{"compound": "GeO6PbSi", "space_group": "P2", "method": "MACE-MPA-0 (machine-learned potential)", "ΔH_f [eV atom⁻¹]": -1.72}
{"compound": "Ag-Cd-Tl compound Ag2CdTl", "space_group": "Pmm2", "system": "ε_[100] = -1%, uniaxial", "method": "PET-MAD-S 1.6 (machine-learned potential)", "V/N [Å^3/atom]": 20.5}
{"compound": "indium aluminum phosphide (InAl2P3)", "space_group": "P3m1", "method": "GGA-PBE", "remark": "without LO-TO splitting", "highest optical phonon frequency at Γ [cm-1]": 428}
{"compound": "low quartz (O2Si)", "method": "GGA-PBE", "relative energy E_rel (reference: P41212 structure) [meV per atom]": -7.89}
{"compound": "CsCuCl3", "space_group": "C2221", "system": "-1% biaxial strain in the (001) plane", "experiment": "CsCuCl3 (hexagonal, P6122): optical gap 2.2 eV (film, 298 K, direct, UV-Vis Tauc plot)", "method": "GGA-PBEsol", "calculated lowest direct bandgap [eV]": 0.428}
{"compound": "SnS2", "space_group": "Fd-3m", "method": "PET-OMat-S (machine-learned potential)", "V/N [Å^3/atom]": 24.2}
{"compound": "Bi2SeTe2", "space_group": "R3m", "experiment": "Bi2SeTe2 (kawazulite, rhombohedral tetradymite-type, R-3m): band gap 0.3 eV (single crystal, 295 K, infrared reflectance with Kramers-Kronig analysis)", "method": "B3PW91", "calculated lowest direct bandgap [eV]": 1.061}
{"compound": "GaGe2SbTe5", "space_group": "P3m1", "system": "P3m1 ordered phase, 20% dissimilar pairs", "method": "rVV10", "calculated band gap E_g [eV]": 0.00}
{"compound": "GeN4SiZn2", "space_group": "Pc", "method": "SevenNet-0 (machine-learned potential)", "ΔH_f [eV atom⁻¹]": -0.53}
{"compound": "orthorhombic Ba2SiO4", "space_group": "Pnma", "system": "at 3 GPa", "method": "GGA-PBEsol", "calculated lowest direct bandgap [eV]": 4.995}
{"compound": "GaIn2S3Se", "space_group": "P3m1", "method": "PBE+D3", "density of states N(E) averaged over approximately E_F ± 0.2 eV [states/eV per atom]": 0.426}
{"compound": "yttrium indium nitride (YIn4N5)", "space_group": "I4/mmm", "method": "PET-OMat-S (machine-learned potential)", "elastic tensor component C44 [GPa]": 113.6, "ν_VRH": 0.249, "speed of sound (longitudinal, polycrystalline) [km/s]": 6.079, "transverse elastic wave velocity in the polycrystal [km/s]": 3.514, "θ_D from elastic constants [K]": 488.2}
{"compound": "calcium tin chloride (CaSnCl4)", "space_group": "P4/nmm", "system": "pressurized to 4 GPa", "method": "GLLB-SC", "remark": "doubtful", "m_e* [m0]": 0.81}
{"compound": "As2GePb", "space_group": "R3m", "method": "PBE+D3", "remark": "doubtful: it includes the strain energy of another functional's geometry", "ΔH_f [eV atom⁻¹]": 0.11}
{"compound": "HfSe2Te2Zr", "system": "2D form", "method": "GGA-PBE", "electron work function [eV]": 4.98}
{"compound": "Ge4N4OS", "space_group": "Cm", "system": "ε_[010] = +2%, uniaxial", "method": "LDA", "remark": "doubtful", "hole conductivity effective mass (directional harmonic mean) [m0]": 2.140}
{"compound": "titanium aluminum carbide (Ti3Al3C5)", "space_group": "P6_3/mmc", "method": "r2SCAN+SOC", "density of states N(E) averaged over approximately E_F ± 0.4 eV [states/eV per atom]": 0.124}
{"compound": "ilmenite CdTiO3", "space_group": "R-3", "system": "+1% biaxial strain in the (0001) plane", "experiment": "CdTiO3 (R-3): band gap 3.98 eV (film, 125.07 nm, UV-Vis transmission)", "method": "GLLB-SC", "calculated band gap E_g [eV]": 5.23}
{"compound": "ordered CdS0.5Te0.5", "space_group": "P3m1", "method": "r²SCAN", "V/N [Å^3/atom]": 30.2}
{"compound": "GeSi3", "space_group": "Cmcm", "method": "r²SCAN", "lattice constant a [Å]": 7.765, "length of lattice vector b [Å]": 10.98, "cell parameter along the c axis [Å]": 3.883, "ρ [g cm⁻³]": 3.148, "average nearest-neighbor distance [Å]": 2.362}
{"compound": "MgPbSSe", "space_group": "P3m1", "method": "HSE06@PBE", "calculated lowest direct bandgap [eV]": 1.602}
{"compound": "Lu-Pd-Sn compound Lu2Pd2Sn", "space_group": "P4/mbm", "method": "PET-OMat-S (machine-learned potential)", "lowest ω_opt(Γ) (< 0 if imaginary) [cm-1]": 52.76}
{"compound": "hexagonal CdSe", "system": "ε_[0001] = +1%, uniaxial", "experiment": "CdSe (P63mc): band gap 1.75 eV (n-type)", "method": "HSE06@PBE", "calculated band gap E_g [eV]": 1.27}
{"compound": "Fe-Pt-Ni compound FePtNi6", "space_group": "Pmm2", "method": "EAM (force field)", "bulk modulus K [GPa]": 179}
{"compound": "palladium silicide (PdSi)", "space_group": "F-43m", "method": "PET-OMAD-S (machine-learned potential)", "relative energy E_rel (reference: P213 structure) [meV per atom]": 474.3}
{"compound": "IrNi3Ge2Si2", "space_group": "Pm", "method": "GGA-PBEsol", "density of states N(E) averaged over approximately E_F ± 0.2 eV [states/eV per atom]": 0.285}
{"compound": "GaInPSb", "space_group": "P3m1", "method": "PET-OMat-S (machine-learned potential)", "ΔH_f [eV atom⁻¹]": -0.19}
{"compound": "ordered AlAs0.5Sb0.5", "space_group": "P-4m2", "method": "PBE+D4", "hole conductivity effective mass (directional harmonic mean) [m0]": 0.197, "polycrystalline shear modulus in the Voigt-Reuss-Hill approximation [GPa]": 35.14, "Hill-averaged Young's modulus [GPa]": 88.74, "elastic tensor component C11 [GPa]": 116.4, "elastic tensor component C12 [GPa]": 24.52}
{"compound": "Sr2HfTiO6", "space_group": "Pmm2", "system": "+3% biaxial strain in the (010) plane", "method": "r²SCAN", "average in-plane normal stress (+ tensile, − compressive) [GPa]": 7.836}
{"compound": "lanthanum bismuth aluminum oxide (LaBi2AlO6)", "space_group": "Pmn2_1", "method": "r²SCAN", "remark": "doubtful", "hole conductivity effective mass (directional harmonic mean) [m0]": 1.478}
{"compound": "lead aluminum bismuth oxide (Pb2AlBiO6)", "space_group": "Fm-3m", "system": "pressurized to 4 GPa", "method": "r²SCAN", "V/N [Å^3/atom]": 12.5}
{"compound": "indium gallium selenide (In2GaSe3)", "space_group": "P-3m1", "method": "PET-OMAD-S (machine-learned potential)", "bulk modulus K [GPa]": 49}